Calculated properties

Ga3AsSb2 (space group No. 119), +1.5% biaxial strain in the (001) plane by LAK (remark: doubtful: so small a gap may close between the k-points) -> theoretical energy gap 0.0 eV
BST 50/50 (space group No. 123) by AM05 -> theoretical energy gap 1.8 eV [expt.: Ba0.5Sr0.5TiO3 (alloy, Pm-3m): optical gap 3.2 eV (film, spin-coated at 8000 rpm on Si, annealed at 850 C, Tauc plot from reflectance)]
Cu3O4 (space group No. 141) by HSEsol -> theoretical energy gap 0.0 eV
AlIn2P2As (space group No. 156) by LAK -> theoretical energy gap 1.3 eV
stannite Cu2CdGeSe4 (space group I-42m), -3.6% biaxial strain in the (001) plane, other dimensions held by PBEsol0 -> theoretical energy gap 1.4 eV [expt.: unstrained Cu2CdGeSe4 (α, stannite type, I-42m): band gap 1.29 eV]
NbZrSi2 (space group No. 47), at 10 GPa by LDA (VWN) -> theoretical energy gap 0.0 eV
Ga2Hg2Mn (space group No. 69), -1.2% biaxial strain in the (001) plane by DFT-PBEsol (remark: not the ground state) -> theoretical energy gap 0.0 eV
lead(II) titanate, nanosheet by hybrid DFT (HSE06) -> theoretical energy gap 4.1 eV
CuSrSb (space group No. 194), -1% uniaxial strain along [0001] by DFT-PBE -> theoretical energy gap 0.0 eV
TlScAs2 (space group No. 156), at 4 GPa by DFT (LDA) -> theoretical energy gap 0.3 eV
2H-zinc monosulfide by DFT (r2SCAN) -> theoretical energy gap 2.9 eV [expt.: band gap 3.91 eV (2H, 2 K, gap at Gamma)]
MnFeCo2Ni4 (space group Pmm2) by rSCAN -> theoretical energy gap 0.0 eV
nickelous oxide (space group No. 166) by DFT-PBE (remark: doubtful) -> theoretical energy gap 0.8 eV [expt.: band gap 4.0 eV (powder, O K-edge x-ray emission and absorption)]
ZnF2 (space group Fm-3m) by HSE06@PBE -> theoretical energy gap 5.8 eV [expt.: ZnF2 (P42/mnm): band gap 7.0 eV]
Mo5W3N8 (space group No. 8), +1% biaxial strain in the (001) plane by DFT-PBEsol -> theoretical energy gap 0.0 eV
TiZr2HfO8 (space group No. 21), -1% uniaxial strain along [100] by rev-vdW-DF2 -> theoretical energy gap 2.9 eV
WTiO5 (space group No. 107), at 16 GPa by B3LYP -> theoretical energy gap 2.5 eV
cubic CaTiO3 (space group Pm-3m) by hybrid DFT (HSE06) -> theoretical energy gap 3.3 eV [expt.: CaTiO3 (orthorhombic, Pnma): band gap 3.6 eV]
Sn2Ag3Pd3 (space group No. 25), +4.5% shear strain between [010] and [100] by DFT-PBEsol -> theoretical energy gap 0.0 eV
Mo3NbS3Se2Te3 (space group No. 6) by DFT (LDA) -> theoretical energy gap 0.0 eV
Zn5CdS3Se3 (space group No. 156), +2.25% shear strain between [1-100] and [11-20] by HSE06@PBE -> theoretical energy gap 2.0 eV
MoTiWS6, nanosheet, +1% uniaxial strain in its plane, at right angles to a shortest lattice vector by optB86b-vdW -> theoretical energy gap 0.3 eV
halite (common salt) by HSE06@PBE -> theoretical energy gap 6.5 eV [expt.: band gap 8.5 eV]
AlYN2 (space group No. 187) by DFT-PBE -> theoretical energy gap 0.4 eV